rhombohedral gold silver fluoride AuAgF₆ (R-3, rhombohedral) / BEEF-vdW (remark: doubtful: it relaxed to a cell whose proportions differ from the given one's by over 8%; without LO-TO splitting) / highest Γ-point phonon frequency: 528 cm-1
cubic AgBC₄N₄ (P-43m, cubic), -2% uniaxial strain along [001] / HISS / calculated min. direct gap: 6.776 eV
cubic Mo-Ni compound MoNi₂ (Fd-3m, cubic) / PET-OMat-S (machine-learned potential) (remark: without LO-TO splitting) / highest Γ-point phonon frequency: 426 cm-1
rhombohedral magnesium cadmium zinc oxide MgCd₂ZnO₄ (R3m, rhombohedral) / M06-2X / calculated band gap: 4.44 eV
MgPbSn4S6 (P2/m) / PBEsol / shear modulus (VRH average): 29.18 GPa / E_Hill: 75.31 GPa / maximum zone-centre phonon frequency ω_max of the modelled cell: 248.2 cm-1 / ν_VRH: 0.290 / polycrystalline longitudinal sound velocity: 4.289 km/s / S-wave velocity of the polycrystalline material: 2.332 km/s
monoclinic AlGa₄N₄P (Cm, monoclinic) / evGW0@r2SCAN / calculated band gap: 1.39 eV
tetragonal Ta-Ir-Rh-Zn compound TaIrRhZn (I-4m2, tetragonal) / HSE06 / DOS near E_F (about ±0.2 eV): 0.226 states/eV per atom / ⟨v_F⟩: 8.646 10⁵ m/s / shear modulus (VRH average): 109.8 GPa / E_Hill: 288.6 GPa / elastic stiffness coefficient c11: 344.1 GPa / elastic stiffness coefficient c12: 196.9 GPa
tetragonal thallium manganese tin telluride Tl₂MnSnTe₄ (I-42m, tetragonal) / HSE06 / magnetization M: 0.00 μB per atom
orthorhombic Ti-Rh compound TiRh₂ (Cmmm, orthorhombic), +1% biaxial strain in the (001) plane, other dimensions held / PBEsol / wavenumber of the lowest-lying optical phonon at the Brillouin zone centre (negative if imaginary): 102.9 cm-1
rhombohedral calcium gold aluminum germanide CaAuAl₄Ge₂ (R-3m, rhombohedral) / PBEsol / bulk modulus K: 73 GPa
Ag3AsSe4 (P-43m) / LDA / DOS near E_F (about ±0.2 eV): 0.532 states/eV per atom
orthorhombic Mn-Fe-Sn compound Mn₂FeSn₃ (Cmmm, orthorhombic) / HSE12s / DOS near E_F (about ±0.2 eV): 0.331 states/eV per atom / DOS spin polarization near E_F: -0.75 % / maximum site-projected spin moment: 4.323 Bohr magnetons
tetragonal Al₂GeTe (I-42d, tetragonal) / TASK / orientationally averaged effective hole mass (harmonic average): 0.272 m0
orthorhombic Sr-La-Ga compound SrLaGa₂ (Amm2, orthorhombic) / PBEsol / electron-phonon resistivity at 300 K: 132.5 μΩ·cm
tetragonal CuAl₃P₂Te₂ (P-4m2, tetragonal) / TASK / calculated band gap: 1.20 eV
cubic Mn-Fe compound MnFe₃ (Pm-3n, cubic) / r2SCAN / V/N: 12.5 A^3/atom
hexagonal Rb-Zn compound RbZn₅ (P6/mmm, hexagonal) / PBEsol / E_form: 0.11 eV/atom
MgAgInTe3 (Cm) / vdW-DF (remark: doubtful: the gap is so narrow that the bands may be inverted) / orientationally averaged effective hole mass (harmonic average): 0.713 m0
HfSe3 (P21/m), +2.25% shear strain between [100] and [010] / rVV10 / wavenumber of the lowest-lying optical phonon at the Brillouin zone centre (negative if imaginary): 42.99 cm-1
orthorhombic cadmium zinc telluride Cd₃ZnTe₄ (Amm2, orthorhombic), +1.5% uniaxial strain along [100] / bond-order (force field) / V/N: 32.4 A^3/atom
orthorhombic silver copper antimonide AgCuSb₂ (Amm2, orthorhombic) / PET-OMat-S (machine-learned potential) / E_form: 0.11 eV/atom
cubic hafnium zirconium oxide Hf₃ZrO₈ (P-43m, cubic) / HSE06 / calculated band gap: 5.98 eV
zinc blende AlP (F-43m, cubic), +2.4% uniaxial strain along [111] / r2SCAN+D3(BJ)-ATM (remark: without LO-TO splitting) / highest Γ-point phonon frequency: 440 cm-1 [measured: unstrained AlP (zincblende, F-43m): zone-centre TO phonon = 54.5 meV, or 440 cm⁻¹]
CuAg8 (I4/mmm) / r2SCAN / crystal density: 10.25 g/cc / average nearest-neighbour interatomic distance: 2.817 Å / Cu-site bond length averaged over the 12 nearest neighbours: 2.835 Å
cubic Ti-Fe-Cu-In compound TiFeCuIn (F-43m, cubic) / PET-OMat-S (machine-learned potential) (remark: not the ground state) / polycrystalline longitudinal sound velocity: 4.799 km/s / S-wave velocity of the polycrystalline material: 2.458 km/s / Debye temperature from elastic wave velocities: 332.0 K
monoclinic cadmium zinc oxide CdZn₄O₅ (C2/m, monoclinic), on the lattice of MgZn4O5 / HSE06 / average nearest-neighbour interatomic distance: 2.067 Å / Cd-site bond length averaged over the 6 nearest neighbours: 2.234 Å
monoclinic gold tin bismuth antimonide Au₃Sn₆BiSb₂ (C2/m, monoclinic), +1.5% uniaxial strain along [001] / HISS / DOS near E_F (about ±0.4 eV): 0.378 states/eV per atom / strain energy per atom: 0.857 meV per atom / uniaxial stress (+ tensile, − compressive): 0.525 GPa
monoclinic barium niobium oxide Ba₂Nb₂O₇ (C2/m, monoclinic) / r2SCAN / wavenumber of the lowest-lying optical phonon at the Brillouin zone centre (negative if imaginary): 56.23 cm-1 / average electronic part of the relative permittivity: 3.103 / direction-averaged n(0): 1.762
cubic cesium tantalum oxide CsTaO₃ (Pm-3m, cubic) / PBEsol / average electronic part of the relative permittivity: 6.452 / direction-averaged n(0): 2.540 / optical birefringence (extraordinary minus ordinary): 0.000
hexagonal V-Cr-Ir-Mn compound VCrIr₃Mn₃ (P-6m2, hexagonal), +1% uniaxial strain along [11-20] / HSE06 (remark: doubtful: the cell isn't fully relaxed) / calculated band gap: 0.00 eV
orthorhombic indium oxide In₂O₃ (Pbcn, orthorhombic), -0.75% uniaxial strain along [010] / r2SCAN+D4 (remark: without LO-TO splitting) / highest Γ-point phonon frequency: 626 cm-1 [measured: unstrained In2O3 (cubic bixbyite, Ia-3): highest zone-centre phonon = 628 cm⁻¹ (powder, 300 K, Raman scattering)]
orthorhombic yttrium nickel carbide YNiC₂ (Amm2, orthorhombic) / PET-OMAD-S (machine-learned potential) / V/N: 11.9 A^3/atom